First-principles data

* anatase HfO2 (I41/amd): PBEsol (remark: without LO-TO splitting) highest phonon wavenumber at q = 0 (without LO–TO splitting) 656 cm-1 [expt.: HfO2 (monoclinic, P21/c): highest zone-centre phonon = 774 cm⁻¹ (highest Raman-active mode, Raman spectroscopy)]
* ZrSiO$_4$ (Cmmm), at a pressure of 12 GPa: MACE-MPA-0 (machine-learned potential) (remark: without LO-TO splitting) highest phonon wavenumber at q = 0 (without LO–TO splitting) 862 cm-1 [expt.: ZrSiO4 (zircon, tetragonal, I41/amd) at ambient pressure: highest zone-centre phonon = 1008 cm⁻¹ (Raman spectroscopy)]
* Sn2GeSi (P-4m2): PBE+D3(BJ) (remark: without LO-TO splitting) highest phonon wavenumber at q = 0 (without LO–TO splitting) 322 cm-1
* ordered Hf$_{0.5}$Zr$_{0.5}$O$_2$ (Cmmm), +3% [100] uniaxial strain: PBEsol (remark: without LO-TO splitting) highest phonon wavenumber at q = 0 (without LO–TO splitting) 761 cm-1